First-principles data

[r²SCAN] GeO2 in Ima2: volume per atom = 19.2 Å³ per atom; vs expt.: GeO2 (P42/mnm): volume = 9.20 Å³/atom (diffraction)
[OFR2] TiPtCu2 in P4/mmm: volume per atom = 13.5 Å³ per atom
[r²SCAN] Ti2Bi in I4/mmm: volume per atom = 20.5 Å³ per atom
[WC] Cd2HgSSe2 in Cmc21: volume per atom = 27.4 Å³ per atom
[PET-MAD-S 1.6 (machine-learned potential)] Ca2MgO3 in Immm: volume per atom = 12.3 Å³ per atom
[MACE-MPA-0+D3(BJ) (machine-learned potential)] MgSnO3 in P21/m: volume per atom = 13.8 Å³ per atom
[PBEsol] CaMg2P2 in P-3m1, -2.4% uniaxial strain along [0001]: volume per atom = 20.8 Å³ per atom
[PET-OMat-S (machine-learned potential)] Cu3AsSe4 in P-43m, at 0.5 GPa: volume per atom = 21.9 Å³ per atom
[bond-order (force field)] wurtzite CdSe, -0.75% uniaxial strain along [11-20]: volume per atom = 27.5 Å³ per atom; vs expt.: unstrained CdSe (P63mc): volume = 28.05 Å³/atom (diffraction)
[SG4] HfTiRuN3 in I4mm: volume per atom = 10.2 Å³ per atom
[PET-OMAD-S+D3(BJ) (machine-learned potential)] ordered W0.5Mo0.5S1.75Se0.25 in P3m1, +0.75% biaxial strain in the (0001) plane: volume per atom = 16.9 Å³ per atom
[PET-OMAD-S (machine-learned potential)] ordered InAs0.75P0.25 in Pm-3m: volume per atom = 22.1 Å³ per atom
[N12] BeCdO2 in Pmc21: volume per atom = 10.5 Å³ per atom
[WC] ScPdCuGe2 in I-4m2, -3.6% biaxial strain in the (001) plane: volume per atom = 15.8 Å³ per atom
[PBEsol] YScIn2N4 in P2/m, +1.2% biaxial strain in the (001) plane: volume per atom = 12.8 Å³ per atom
[r²SCAN] NiCuZnAl in P4mm: volume per atom = 12.1 Å³ per atom
[PBEsol] MgHfPd2 in Cmmm: volume per atom = 17.1 Å³ per atom
[r²SCAN] ordered In0.75Al0.25Sb in P3m1: volume per atom = 33.7 Å³ per atom
[PBEsol] ordered Ge0.5Sn0.5O2 in Cmmm: volume per atom = 10.8 Å³ per atom
[LAK] 2H delafossite AuAlO2: volume per atom = 11.5 Å³ per atom
[LDA] Hf2Zr3TiN6 in P-62m: volume per atom = 11.1 Å³ per atom
[SevenNet-0 (machine-learned potential)] NbTiN2 in Pmc21: volume per atom = 10.5 Å³ per atom
[PBEsol] InAl2NAs2 in Imm2, -2.25% biaxial strain in the (100) plane: volume per atom = 19.0 Å³ per atom
[r²SCAN+rVV10] Nb2Ni4Al3Ge3 in I4/mmm, at 20 GPa: volume per atom = 12.1 Å³ per atom